Q: What does r2SCAN+rVV10+SOC give for AlGa₂N₃ [Imm2] (under uniaxial strain of +1% in the [010] direction)?
A: The mean electron effective mass is 0.22 m_e.

Task: estimate the PET-MAD-S 1.6 (machine-learned potential) result for B20 RuGe [P213].
Answer: volume 14.4 Å³/atom

Task: estimate the PBEsol result for As₃RbZn₄ [P4/mmm].
Answer: elastic constant C44 15.37 GPa, Poisson's ratio (Hill average) 0.277, longitudinal speed of sound in a polycrystal 3.431 km/s, transverse speed of sound in a polycrystal 1.907 km/s and elastic Debye temperature 226.3 K

Q: What does PBE+D3(BJ) give for In2SbAsSeTe5 [Pm] (-2% biaxial strain in the (001) plane)?
A: The lattice constant a is 7.043 Å, the lattice constant b is 4.082 Å, the lattice constant c is 10.09 Å, the density is 6.725 g/cm³, the mean distance to the nearest neighbour is 2.870 Å and the shortest distance from Te to its first shell of neighbours is 2.763 Å.

Q: What does SevenNet-l3i5 (machine-learned potential) give for GeSiW [Cmmm] ((001) biaxial strain, ε_∥ = +2.4%, ε_⊥ = 0)?
A: The energy relative to the unstrained cell is 24.61 meV/atom and the mean in-plane stress, positive in tension is 10.33 GPa.

Task: estimate the PBE result for Ni₅Pd₃ [I4/mmm] ((001) in-plane biaxial strain of -1%).
Answer: density of states within about 0.2 eV of the Fermi level 1.642 states/eV per atom, spin polarisation near the Fermi level -80.16 %, largest spin moment on one atom 0.856 μB, energy relative to the unstrained cell 2.000 meV/atom and mean in-plane stress, positive in tension -2.223 GPa

Task: estimate the PET-OMat-S (machine-learned potential) result for AsGaIn₂N₂ [P3m1].
Answer: elastic constant C44 31.64 GPa, Poisson's ratio (Hill average) 0.326, Vickers hardness (empirical estimate) 5.176 GPa, longitudinal speed of sound in a polycrystal 4.671 km/s, transverse speed of sound in a polycrystal 2.375 km/s and elastic Debye temperature 300.6 K

Q: What does PBE give for ordered Ge₀.₇₅Si₀.₂₅O₂ [Immm] (under uniaxial strain of -2.4% in the [100] direction)?
A: The longest distance from Si to its first shell of neighbours is 1.906 Å and the mean transverse strain is 0.915 %.

Task: estimate the PBE result for Al₃O₆Y [R3].
Answer: theoretical band gap 5.12 eV

Experimentally, GeHfO4 (I41/a) has a volume of 10.34 Å³/atom (diffraction).
Task: estimate the MACE-MPA-0 (machine-learned potential) result for GeHfO₄ [P2₁/c].
Answer: volume 11.1 Å³/atom

Task: estimate the PBE+D3(BJ) result for SSeSn [Cm] ((001) in-plane biaxial strain of +2%) (remark: doubtful).
Answer: hole mass (harmonic mean over directions) 0.755 m_e

Task: estimate the PBE+D3(BJ) result for AlAs₆B₅ [P6̄m2].
Answer: density 3.846 g/cm³, mean distance to the nearest neighbour 2.035 Å, lattice constant a 3.524 Å and mean distance from the As site to its 3 nearest neighbours 2.035 Å